{"compound": "perovskite gadolinium scandium oxide", "system": "uniaxial [100] strain of +1%", "method": "DFT-PBEsol", "volume [Å3/atom]": 12.3, "observed": "unstrained GdScO3 (Pnma): volume = 12.47 Å³/atom (diffraction)"}
{"compound": "GaS", "space_group": "R-3m", "method": "PBEsol+D3(BJ)", "volume [Å3/atom]": 20.4, "observed": "GaS (P63/mmc): volume = 21.57 Å³/atom (diffraction)"}
{"compound": "ordered InI₀.₅Cl₀.₅", "space_group": "C2/m", "method": "MACE-MPA-0 (machine-learned potential)", "remark": "doubtful: it relaxed to a cell whose proportions differ from the given one's by over 8%", "volume [Å3/atom]": 43.6}
{"compound": "Ta2CoAl3", "space_group": "R-3m", "method": "r2SCAN+rVV10", "volume [Å3/atom]": 14.5}
{"compound": "I₄In₂Se", "space_group": "I4/mmm", "method": "PET-OMAD-S (machine-learned potential)", "volume [Å3/atom]": 37.4}
{"compound": "Ba4Zn3HgAs4", "space_group": "P1", "method": "hybrid DFT (HSE06)", "volume [Å3/atom]": 29.3}
{"compound": "CoNiTi", "space_group": "Imma", "method": "EAM (force field)", "volume [Å3/atom]": 13.0}
{"compound": "BaCuSn₃", "space_group": "I4mm", "method": "DFT-PBEsol", "volume [Å3/atom]": 26.0}
{"compound": "CdI2-type hafnium(IV) sulfide", "method": "optB88-vdW", "volume [Å3/atom]": 22.2}
{"compound": "S₂Se₂WZr", "space_group": "P3m1", "method": "BEEF-vdW", "volume [Å3/atom]": 23.2}
{"compound": "ZnCd3SeS2Te", "space_group": "Cm", "method": "r2SCAN+D3(BJ)-ATM", "volume [Å3/atom]": 26.6}
{"compound": "AgCsMgTe₂", "space_group": "I-4m2", "system": "uniaxial [100] strain of -1.5%", "method": "PBEsol+D3", "volume [Å3/atom]": 31.3}
{"compound": "Mg4InSn", "space_group": "P4/mmm", "method": "DFT (r2SCAN)", "volume [Å3/atom]": 25.8}
{"compound": "Ni₅Pt", "space_group": "P-6m2", "system": "(0001) biaxial strain, ε = -0.75%", "method": "MEAM (force field)", "volume [Å3/atom]": 11.8}
{"compound": "SiBr4", "space_group": "I-42m", "system": "at 2 GPa", "method": "r2SCAN+rVV10", "volume [Å3/atom]": 28.4, "observed": "SiBr4 (P21/c) at ambient pressure: volume = 33.91 Å³/atom (147 K, diffraction)"}
{"compound": "TaRh2B4", "space_group": "Immm", "system": "-1.5% uniaxial strain along [001]", "method": "HISS", "volume [Å3/atom]": 9.2}